DFT results

With PET-OMat-S (machine-learned potential), we obtain for ZrNbGeSi (space group R3m, #160) a K0 of 126 GPa. With SevenNet-l3i5 (machine-learned potential), we obtain for YSc2N3 (space group P-3m1, #164) a K0 of 176 GPa. Calculations on Fe3Co2Mn (space group P-3m1, #164) with SevenNet-0 (machine-learned potential) yield a K0 of 84 GPa. Calculations on fluorite-type AuAl2 (on the lattice of AuGa2) with optB88-vdW yield a K0 of 67 GPa. With PET-OMAD-S (machine-learned potential), we obtain for CdZn5S6 (space group P3m1) a K0 of 71 GPa. With SevenNet-0 (machine-learned potential), we obtain for Ca3In2Sb4 (space group Pnnm, #58) a K0 of 31 GPa. Calculations on ordered In1.5Al1.5As1.5Sb0.5Bi (space group Cm, #8) with MACE-MPA-0 (machine-learned potential) yield a K0 of 41 GPa. Calculations on B2 YZn (space group Pm-3m) with DFT (PBEsol) yield a K0 of 67 GPa. Experiment gives it a bulk modulus of 64.2 GPa (single crystal, from single-crystal elastic constants).